Z-phase TaCrN (P4/nmm) by HSE06 -> theoretical band gap 0.00 eV
trigonal InGaP2 (P3m1), under biaxial strain of -4.5% in the (0001) plane by GGA-PBEsol -> energy relative to the unstrained cell 50.09 meV/atom, mean in-plane stress, positive in tension -8.285 GPa
orthorhombic Mn2Li3Au3 (Pmmm) by r²SCAN (remark: not the ground state) -> lowest optical phonon at the zone centre (negative if imaginary) 24.01 cm⁻¹
cubic BaGeBr6 (Fm-3m) by GGA-PBEsol -> lowest optical phonon at the zone centre (negative if imaginary) -31.89 cm⁻¹, birefringence (extraordinary less ordinary index) 0.000
trigonal Li3CeSb2 (P-3m1), [11-20]–[1-100] shear strain: +2.4% by GGA-PBEsol -> mean distance to the nearest neighbour 2.794 Å, shortest distance from Li to its first shell of neighbours 2.696 Å, longest distance from Li to its first shell of neighbours 3.196 Å
tetragonal Hg2Zn5S7 (I-4m2) by GGA-PBEsol -> density 5.426 g/cm³, mean distance to the nearest neighbour 2.370 Å, lattice constant a 3.865 Å, lattice constant c 39.02 Å, mean distance from the S site to its 4 nearest neighbours 2.385 Å
Ca4Cu4TeSSe4 (P-1) by MACE-MPA-0 (machine-learned potential) -> shear modulus (Hill average) 22.79 GPa, Young's modulus (Hill average) 58.83 GPa, Poisson's ratio (Hill average) 0.290, longitudinal speed of sound in a polycrystal 4.101 km/s, transverse speed of sound in a polycrystal 2.228 km/s, elastic Debye temperature 260.3 K
trigonal LaTaSbO6 (P312) by vdW-DF-C09 -> density of states within about 0.2 eV of the Fermi level 0.460 states/eV per atom
tetragonal Cs2Sr2PAs (P4mm) by r²SCAN -> formation energy -0.96 eV/atom
monoclinic Ge4SeTe3 (Pm), 2 GPa by evGW0@r2SCAN -> theoretical band gap 0.25 eV
trigonal Ga7AlTe2Se6 (P3m1), +2% strain along [1-100], no Poisson relaxation by PET-MAD-S 1.6+D3(BJ) (machine-learned potential) -> energy relative to the unstrained cell 2.846 meV/atom, uniaxial stress, positive in tension 1.738 GPa
rhombohedral Na2OsCl6 (R-3), under biaxial strain of -0.5% in the (0001) plane by HSE12s -> net magnetic moment 0.22 μB/atom
tetragonal Hf2Ir3CuSi4 (P-4m2) by GGA-PBEsol (remark: without LO-TO splitting) -> highest zone-center phonon frequency 447 cm-1
orthorhombic Sb4N6O (Pnnm) by HSE06 -> formation energy 0.73 eV/atom
KH2I (P21/m) by rev-vdW-DF2 -> mean electron effective mass 0.51 m_e
chalcopyrite AgInSe2 (I-42d) by SevenNet-l3i5 (machine-learned potential) -> volume 29.0 Å³/atom; vs experiment: volume 27.27 Å³/atom (diffraction)
trigonal Cd6Mg2Se5Te3 (P3m1) by GGA-PBEsol -> theoretical smallest direct gap 0.223 eV
hexagonal KSnAs (P6_3mc), under biaxial strain of +2% in the (10-10) plane by r²SCAN -> theoretical band gap 0.63 eV; vs experiment: unstrained KSnAs (P63mc): optical gap 0.65 eV (from a Tauc plot for an indirect gap, at an unstated temperature, by diffuse reflectance)
trigonal Ag2NiSn (P3m1) by LDA -> formation energy 0.19 eV/atom
cubic CrRuFeGa (F-43m) by PET-OMat-S (machine-learned potential) -> longitudinal speed of sound in a polycrystal 5.733 km/s, transverse speed of sound in a polycrystal 2.996 km/s, elastic Debye temperature 429.6 K
trigonal Ni2PdCuIn2 (P3m1) by r²SCAN (remark: doubtful: it includes the strain energy of another functional's geometry) -> formation energy -0.16 eV/atom
rhombohedral YPdAu4 (R3m) by SevenNet-0 (machine-learned potential) -> lowest optical phonon at the zone centre (negative if imaginary) -38.02 cm⁻¹
rhombohedral Ca4Ag3Ge (R-3m) by r²SCAN -> volume 24.6 Å³/atom
trigonal HfPtS3Te (P3m1), +4.5% strain along [0001], no Poisson relaxation by MN15-L -> mean electron effective mass 0.70 m_e